At the BLYP level, monoclinic RuPtGeSi in #4 shows a volume per atom of 15.5 Å3/atom.

At the PBEsol level, monoclinic Ge7Se6Te in #12 shows a volume per atom of 22.0 Å3/atom.

At the optB88-vdW level, B-tantala in #15 shows a volume per atom of 11.9 Å3/atom. Measurements on Ta2O5 (Pmmm) find a volume of 12.73 Å³/atom (diffraction).

At the PBE level, AgSnTeSe in R3m shows a volume per atom of 25.7 Å3/atom.

At the MACE-MPA-0 (machine-learned potential) level, Zr3HfO8 in Pmm2 shows a volume per atom of 11.7 Å3/atom.

According to rev-vdW-DF2, tetradymite-type Sb2SeTe2 (+1.5% strain applied along the [11-20] axis) has a volume per atom of 31.0 Å3/atom. Experiment gives unstrained Sb2SeTe2 (R-3m) a volume of 30.32 Å³/atom (302 K, diffraction).

At the PBEsol level, orthorhombic HfTaGeO6 in #44 shows a volume per atom of 10.2 Å3/atom.

According to MACE-MPA-0 (machine-learned potential), cubic SrBaRu2O6 (strontium barium ruthenium oxide) in #225 has a volume per atom of 13.0 Å3/atom.